PBEsol run on C15 Fe2Lu in Fd-3m, cubic, ferromagnetic order finished: net magnetic moment μ = 1.02 μ_B/atom; vs lab value: Fe2Lu (C15, Fd-3m): saturation moment per atom 0.99 μB
PBEsol run on CuVSSe in Pmm2, -1% biaxial strain in the (001) plane finished: net magnetic moment μ = 0.50 μ_B/atom
LAK run on TiWMoHfO8 in Pmmm, orthorhombic finished: net magnetic moment μ = 0.33 μ_B/atom
PBE run on L12 MnNi3 finished: net magnetic moment μ = 1.28 μ_B/atom; vs lab value: saturation moment per atom 1.1 μB (Cu3Au type, 0 K, ordered)
PBE run on AlCo in P4/nmm finished: net magnetic moment μ = 0.55 μ_B/atom
optB86b-vdW run on TlNiTi in P-62m, hexagonal finished: net magnetic moment μ = 0.14 μ_B/atom
optB86b-vdW run on AlMn in Pm-3m, cubic, in the unit cell of MnFe finished: net magnetic moment μ = 0.85 μ_B/atom
r²SCAN run on PtPd4Fe3 in I4/mmm, tetragonal finished: net magnetic moment μ = 1.41 μ_B/atom
PBEsol run on Co4VTa in F-43m, cubic, uniaxially strained by -3.6% along [001] (remark: doubtful) finished: net magnetic moment μ = 0.06 μ_B/atom
optB88-vdW run on MoSn2S6 in C2/m, +1% uniaxial strain along [100] finished: net magnetic moment μ = 0.07 μ_B/atom
PBE run on MnPd in Pm-3m, cubic, external pressure of 10 GPa finished: net magnetic moment μ = 2.22 μ_B/atom
PBE run on Ca2CrO4 in I4/mmm finished: net magnetic moment μ = 0.28 μ_B/atom
r²SCAN run on Fe2SnSi in P-6m2, at 6 GPa finished: net magnetic moment μ = 0.90 μ_B/atom
PBEsol run on Ni4Co2FeMn in Pmm2, orthorhombic, +1% axial strain along [001] at fixed cross-section finished: net magnetic moment μ = 1.31 μ_B/atom
PBE run on Ni5PtFe4 in P2/m, monoclinic, (100) biaxial strain, ε = -4.5% finished: net magnetic moment μ = 1.39 μ_B/atom
LDA run on VWS2Se2 in P-6m2, hexagonal (remark: doubtful: the smearing may have much effect on the result) finished: net magnetic moment μ = 0.00 μ_B/atom
LAK run on RhFeGe in P-62m, hexagonal, +2.25% shear deformation between [11-20] and [1-100] finished: net magnetic moment μ = 1.02 μ_B/atom
r²SCAN run on MnCu3 in Pmmm, orthorhombic (remark: not the ground state) finished: net magnetic moment μ = 1.01 μ_B/atom
r²SCAN run on CrZrMoN3 in P3m1, trigonal (remark: not the ground state) finished: net magnetic moment μ = 0.00 μ_B/atom
PBE run on NiPtCoFe in Pmmm, orthorhombic finished: net magnetic moment μ = 1.38 μ_B/atom; vs lab value: Fe0.25Co0.25Ni0.25Pt0.25 (alloy, Fm-3m): saturation moment per atom 1.456 μB (50 K, isothermal magnetization curve)
LDA run on AuIr in Pm-3m, cubic finished: net magnetic moment μ = 0.00 μ_B/atom
PBE+U run on BaNiAl4O8 in Imm2 finished: net magnetic moment μ = 0.14 μ_B/atom
PBEsol run on NiCoMo in P3m1, trigonal (remark: doubtful) finished: net magnetic moment μ = 0.33 μ_B/atom
r²SCAN run on CoRb4O3 in P-1, triclinic finished: net magnetic moment μ = 0.38 μ_B/atom
PBEsol run on FeB in Pnma, orthorhombic finished: net magnetic moment μ = 0.55 μ_B/atom; vs lab value: saturation moment per atom 0.56 μB (extrapolated to 0 K)
PBE run on Sn3Co5Hf18Si in Pm, monoclinic finished: net magnetic moment μ = 0.00 μ_B/atom
PBEsol run on NiPtCo in Imm2, orthorhombic, (001) biaxial strain, ε = +1% finished: net magnetic moment μ = 0.95 μ_B/atom
LDA run on MnTe in P63/mmc, hexagonal (remark: doubtful) finished: net magnetic moment μ = 0.92 μ_B/atom
PW91 run on CoSc2SiN4 in P-6m2, hexagonal finished: net magnetic moment μ = 0.17 μ_B/atom
r²SCAN run on V4Na2O9 in C2/m, monoclinic finished: net magnetic moment μ = 0.27 μ_B/atom
PBE run on In14CoFe6Zr9 in Fm-3m, cubic finished: net magnetic moment μ = 0.00 μ_B/atom
r²SCAN run on RhMn3Li2O8 in R-3m, rhombohedral finished: net magnetic moment μ = 0.71 μ_B/atom